RbFeMo2O8 (P-3m1): calculated and measured properties

### Lattice constant a
| source | value | notes |
|---|---|---|
| experiment | 5.69 Å | - |
| r2SCANh | 5.685 Å | calculated |
| r2SCAN0 | 5.666 Å | calculated |
| revPBE | 5.794 Å | calculated |
| LDA | 5.506 Å | calculated |
| HSE06 | 5.695 Å | calculated |
| r2SCAN+U | 5.708 Å | calculated |
| r2SCAN+rVV10 | 5.681 Å | calculated |
| PBE | 5.754 Å | calculated |
| RPBE | 5.803 Å | calculated |
| PBE0 | 5.695 Å | calculated |
| optB88-vdW | 5.728 Å | calculated |
| PBEsol | 5.692 Å | calculated |
| rVV10 | 5.751 Å | calculated |
| r²SCAN | 5.7 Å | calculated |

### Lattice constant c
| source | value | notes |
|---|---|---|
| experiment | 7.48 Å | - |
| LDA | 7.065 Å | calculated |
| revPBE | 8.322 Å | calculated |
| PBE+U | 7.765 Å | calculated |
| r2SCANh | 7.461 Å | calculated |
| B3LYP | 7.868 Å | calculated |
| rev-vdW-DF2 | 7.4 Å | calculated |
| vdW-DF3-opt2 | 7.345 Å | calculated |
| PBE | 7.791 Å | calculated |
| HSE06 | 7.702 Å | calculated |
| PBE0 | 7.7 Å | calculated |
| PBEsol | 7.459 Å | calculated |
| r²SCAN | 7.458 Å | calculated |
| LAK | 7.401 Å | calculated |
| vdW-DF2 | 7.586 Å | calculated |

### Electronic dielectric constant
| source | value | notes |
|---|---|---|
| experiment | 4.01 | single crystal, in the basal plane, FTIR reflectivity |
| r2SCAN+U shifted to the HSE06 gap | 3.6 | calculated |